First-principles data

As measured, unstrained H2CdO2 (Cm) has a volume of 9.85 Å³/atom (diffraction). DFT-LDA predicts that hexagonal H$_2$CdO$_2$ (biaxially strained by -1% in the (0001) plane) has an atomic volume of 9.2 A^3/atom.